Calculated properties

We ran GFN1-xTB (tight binding) on Ti4CN3 (#65) (under uniaxial strain of +0.8% in the [010] direction) and found that its average volume per atom is 9 Å3/atom.

When Zr2InTe4 (P2/m) is calculated with PBEsol (remark: without LO-TO splitting), the highest-frequency Γ mode without LO–TO splitting is 229 cm⁻¹.

When VSnS3Se (#46) (+2% (001) biaxial strain) is calculated with PBEsol, the mean density of states in a window of roughly ±0.4 eV centred on EF is 0.518 states/eV per atom, the DOS spin polarization near EF is 24.36 %, the largest atomic spin magnetic moment is 0.737 μ_B, the E(ε) − E(0) is 3.322 meV/atom and the average in-plane normal stress (+ tensile, − compressive) is 1.171 GPa.

We ran LDA on CSe2 (Cmce) (remark: doubtful: it relaxed to a cell whose proportions differ from the given one's by over 8%) and found that its E_f is 0.9 eV per atom.

When YFeCd5 (#123) (-1.6% (110) biaxial strain) is calculated with MACE-MPA-0 (machine-learned potential) (remark: not the ground state), the average volume per atom is 23 Å3/atom.

We ran r²SCAN+D3(BJ) on C15H10O2 (#2) (at a pressure of 0.5 GPa) and found that its longest O–X distance (X = first-shell neighbor) is 1.235 angstrom and its volume change is -3.283 %.

We ran PBEsol+SOC on Cs2RuF6 (P-3m1) and found that its largest atomic spin magnetic moment is 1.496 μ_B and its largest absolute orbital contribution to an atom's magnetic moment is 0.314 μ_B.

We ran rev-vdW-DF2 on Mn2MoS4Se2 (P3m1) and found that its mean density of states in a window of roughly ±0.2 eV centred on EF is 0.438 states/eV per atom, its DOS spin polarization near EF is 70.68 % and its largest atomic spin magnetic moment is 1.251 μ_B.

We ran WC on Sr2Pd4ZnSi3 (#115) (remark: doubtful: it includes the strain energy of another functional's geometry) and found that its E_f is -0.7 eV per atom.

We ran DD-r²SCANH on ilmenite-type magnesium metagermanate (#148) (under uniaxial strain of -1% in the [0001] direction) and found that its calculated direct band gap is 7.617 eV. Measurements on unstrained MgGeO3 (Pbca) find an optical gap of 5.68 eV (polycrystal, 295 K, diffuse reflectance).

When Rh4PdSi2 (#166) is calculated with r2SCAN, the theoretical density is 9.641 g cm⁻³, the mean NN distance is 2.439 angstrom, the lattice constant a is 4.027 angstrom, the length of lattice vector c is 21.12 angstrom and the average distance from the Pd site to its 8 nearest neighbors is 2.643 angstrom.

When N-niobium pentoxide (#12) (+3% (100) biaxial strain) is calculated with r2SCAN, the average volume per atom is 15 Å3/atom. In experiments on unstrained Nb2O5 (C2/c), the volume is 11.91 Å³/atom (diffraction).

We ran r2SCAN on Sr2CaPBi (P4/mmm) and found that its average volume per atom is 36 Å3/atom.

We ran LAK on Zr3W3C5 (#8) and found that its mean density of states in a window of roughly ±0.4 eV centred on EF is 0.356 states/eV per atom.

We ran PBEsol on Ba2NiF6 (#164) and found that its average volume per atom is 14 Å3/atom.

We ran PBE0 on La3Cu3Sb4 (#220) (+1.5% (110) biaxial strain) and found that its calculated direct band gap is 1.091 eV and its 50th-percentile optical transition energy is 3.289 eV.

When TaTiW2 (#221) is calculated with PET-OMat-S (machine-learned potential), the isotropic aggregate VS is 1.525 km/s and the Debye temperature from elastic constants is 202.0 K.

When Hf2TiIrO8 (#12) is calculated with r2SCAN, the mean density of states in a window of roughly ±0.4 eV centred on EF is 0.202 states/eV per atom, the DOS spin polarization near EF is -71.88 % and the largest atomic spin magnetic moment is 0.653 μ_B.

We ran OFR2 on ordered Hf0.5Zr0.5Ni2 (#164) (remark: doubtful: it includes the strain energy of another functional's geometry) and found that its E_f is -0.4 eV per atom.

When Mg3Zn3Se5Te (P3m1) is calculated with LDA, the E_f is -0.8 eV per atom.

When Ba2PH (#129) is calculated with HSE06, the E_f is -0.9 eV per atom.

We ran MACE-MPA-0 (machine-learned potential) on Ba2OsN2 (#139) and found that its E_f is -0.4 eV per atom.

When Hf2VCr2N5 (#160) is calculated with mBEEF, the mean density of states in a window of roughly ±0.2 eV centred on EF is 0.475 states/eV per atom, the DOS spin polarization near EF is 35.09 % and the largest atomic spin magnetic moment is 2.296 μ_B.

We ran r2SCAN on LiYbCd (#187) (under uniaxial strain of -4.5% in the [11-20] direction) and found that its mean density of states in a window of roughly ±0.2 eV centred on EF is 0.667 states/eV per atom and its tension-positive uniaxial stress is -1.430 GPa.